{"compound": "Ta2NbGe2", "space_group": "P4/mbm", "system": "(100) surface, 10.2 Å film", "method": "LDA", "electronic density of states near the Fermi level (within about 0.2 eV) [states/eV per atom]": 0.622}
{"compound": "SnPd₆La₂", "space_group": "P3̄m1, no. 164", "system": "(101̄1) facet, 7.7 Å thin film", "method": "rev-vdW-DF2", "vacuum work function [eV]": 3.09}
{"compound": "Nb₂TaTiN₄", "space_group": "P4mm, no. 99", "system": "(110) facet, 4.3 Å thin film", "method": "r2SCAN", "mean distance to the closest neighbouring atom [Å]": 2.128, "separation of the film's two opposite outermost atomic planes [Å]": 2.605, "minimum nearest-neighbour distance [Å]": 2.034}
{"compound": "CaIrSn", "space_group": "P31m", "system": "In substituting for Sn, 1 in 9", "method": "r2SCAN+D3(BJ)+SOC", "electronic density of states near the Fermi level (within about 0.4 eV) [states/eV per atom]": 0.486}
{"compound": "Co₃FeGe", "space_group": "Cmcm, no. 63", "system": "(110) facet, 7.6 Å thin film", "method": "HSE03", "electronic density of states near the Fermi level (within about 0.2 eV) [states/eV per atom]": 0.224, "spin polarization around the Fermi energy [%]": 5.40, "highest spin magnetic moment among all atomic sites [μB]": 3.371}
{"compound": "double perovskite MoMgBa₂O₆", "system": "S replacing O, 1 in every 24 substituted", "expt.": "undoped MoMgBa2O6 (Fm-3m): band gap = 2.7 eV (powder, diffuse reflectance)", "method": "MS0", "theoretical largest spacing between adjacent energy levels near the Fermi level [eV]": 1.937, "theoretical energy separation between the highest filled and lowest empty states [eV]": 1.937}
{"compound": "Hf5Ti2C3N4", "space_group": "R3m", "method": "PET-OMAD-S (machine-learned potential)", "ΔHf [eV/atom]": -1.53}
{"compound": "plutonium (Pu)", "space_group": "Fddd, no. 70", "system": "(100) facet, 9.6 Å thin film", "method": "r2SCAN+SOC", "remark": "doubtful: it includes the strain energy of another functional's geometry", "surface energy per unit area [J m⁻²]": 1.92}